First-principles data

[HSE06] Ni3Sn [Fm-3m], at 8 GPa: calculated bandgap = 0.00 eV; vs measured: Ni3Sn (P63/mmc) at ambient pressure: band gap 0 eV (a metal, no gap)
[HSE06] orthorhombic PbMgSe2 [Pmmn]: calculated bandgap = 1.54 eV
[r²SCAN] trigonal ordered Ba1.5Ca0.5HfO4 [P-3m1], on the lattice of Ba3CaGe2O8 (remark: doubtful: two programs disagree under PBEsol): calculated bandgap = 4.40 eV
[r2SCAN+rVV10] monoclinic TiZnCd2In3 [C2/m]: calculated bandgap = 0.00 eV